Crystal & Space group & Case & expt. & Method & Remark & Result \\
\hline
Mg$_2$PbZnS$_4$ & P3m1 & - & - & HSE06 hybrid DFT & - & mean electron mass 0.73 electron masses \\
Nb$_3$WSi$_2$C$_6$ & P3m1 & - & - & r2SCAN meta-GGA & - & density of states within about 0.4 eV of the Fermi level 0.402 states/eV per atom \\
WV$_2$S$_2$Se$_4$ & Cm & on the lattice of WMo2S2Se4 & - & r²SCAN+D3(BJ) & - & mean distance to the nearest neighbour 2.416 Å; mean distance from the V site to its 6 nearest neighbours 2.436 Å \\
WMo & Cmm2 & +1% biaxial strain in the (001) plane & - & r²SCAN+rVV10 & - & calculated band gap 0.00 eV \\
Sr2Ca2AsBiO & I4mm & - & - & r2SCAN meta-GGA & - & volume 26.9 Å³ per atom \\
Ta$_2$Se$_3$ & P2$_1$/m & +0.75% biaxial strain in the (100) plane & - & PET-OMAD-S (machine-learned potential) & - & volume 19.6 Å³ per atom \\
WCo4Al5 & P4/mmm & - & - & BEEF-vdW & - & net moment 0.08 μB per atom \\
Ca3V2O7 & I4/mmm & - & - & HSE06 hybrid DFT & doubtful: it includes the strain energy of another functional's geometry & energy of formation -2.79 eV per atom \\
Ti12HfIn3 & Imm2 & - & - & r2SCAN meta-GGA & - & longest distance from Hf to its first shell of neighbours 2.980 Å \\
Ru$_2$NiAl$_2$ & I4mm & - & - & revTPSS & - & density of states within about 0.2 eV of the Fermi level 1.063 states/eV per atom \\
GeSb$_2$Te$_4$ & R$\bar{3}$m & +4.5% biaxial strain in the (0001) plane & - & revTPSS & - & density of states within about 0.2 eV of the Fermi level 0.493 states/eV per atom \\
GaSe & Fm$\bar{3}$m & - & GaSe (P63/mmc): volume 24.24 Å³/atom (diffraction) & PET-OMat-S (machine-learned potential) & - & volume 21.3 Å³ per atom \\
Ni$_3$In$_2$Bi & P$\bar{6}$m2 & - & - & r2SCAN meta-GGA & - & lattice constant a 5.320 Å; lattice constant c 4.366 Å; density 9.540 g/cm³; mean distance to the nearest neighbour 2.642 Å \\
CaSnO$_3$ & P4/mbm & - & - & N12-SX & - & calculated smallest direct gap 4.361 eV; median energy of the optical transitions 10.61 eV \\
Zn2Sc2S2Se3 & P-3m1 & - & - & SCAN+rVV10 & - & hole mass (harmonic mean over directions) 0.699 m_e \\
Ti$_2$VMoTe$_8$ & Pmm2 & - & - & r²SCAN+rVV10 & - & calculated band gap 0.00 eV \\
ZnTiCl$_6$ & Fm$\bar{3}$m & - & - & DFT (PBEsol) & without LO-TO splitting & top optical phonon 372 cm⁻¹ \\
LiMgPt3Si & R3m & - & - & r2SCAN meta-GGA & - & energy of formation -0.82 eV per atom \\
D022 VPt$_3$ & - & -1.5% biaxial strain in the (100) plane & unstrained VPt3 (I4/mmm): volume 14.58 Å³/atom (diffraction) & DFT (PBEsol) & - & volume 14.2 Å³ per atom \\
CePtSi & I4$_1$md & at 4.5 GPa & - & rVV10+SOC & - & volume 20.6 Å³ per atom \\
Ba2CuAgSb2 & P-6m2 & +2% uniaxial strain along [11-20] & - & HSE06 hybrid DFT & - & calculated smallest direct gap 0.944 eV; energy relative to the unstrained cell 3.290 meV/atom; uniaxial stress, positive in tension 1.635 GPa \\
BaSi$_7$P$_{10}$ & P1 & +0.8% biaxial strain in the (001) plane & - & DFT (PBEsol) & - & hole mass (harmonic mean over directions) 0.916 m_e; energy relative to the unstrained cell 1.020 meV/atom; mean in-plane stress, positive in tension 1.065 GPa \\
NaCl-type NpN & - & - & - & DFT-LDA & - & bulk modulus 224 GPa \\
LiTiRhPb & F$\bar{4}$3m & - & - & r2SCAN meta-GGA & - & hole mass (harmonic mean over directions) 0.842 m_e; shear modulus (Hill average) 46.57 GPa; Young's modulus (Hill average) 124.5 GPa; elastic constant C11 167.4 GPa; elastic constant C12 106.8 GPa \\
H2Ca2O3 & P-3m1 & +1.6% uniaxial strain along [11-20], other dimensions held & - & r²SCAN+rVV10 & - & mean electron mass 0.52 electron masses \\
SnO & Cmce & at 4 GPa & - & rev-vdW-DF2 & - & hole mass (harmonic mean over directions) 0.902 m_e \\
ZnSnS & Cmcm & at 1 GPa & - & optB88-vdW & - & volume 22.1 Å³ per atom \\
Sc2Hg3Sb4 & P-43m & +3.6% uniaxial strain along [110] & - & PET-MAD-S 1.6 (machine-learned potential) & - & volume 32.6 Å³ per atom \\
Ga$_2$GeTe$_4$ & I$\bar{4}$m2 & - & - & DFT-LDA & - & density of states within about 0.2 eV of the Fermi level 0.639 states/eV per atom \\
Ag2CaGeS2Se2 & Fmm2 & - & - & evGW0@r²SCAN & - & calculated smallest direct gap 2.364 eV \\
SrNbNO$_2$ & P4/mmm & - & SrNbNO2 (alloy, I4/mcm): band gap 1.9 eV (optical absorption edge) & HSE06 hybrid DFT & - & calculated smallest direct gap 1.026 eV; energy relative to the Ima2 structure 85.55 meV/atom \\
HgF$_2$ & P4$_2$/mnm & - & HgF2 (Fm-3m): volume 14.17 Å³/atom (diffraction) & HSE06 hybrid DFT & - & volume 16.8 Å³ per atom \\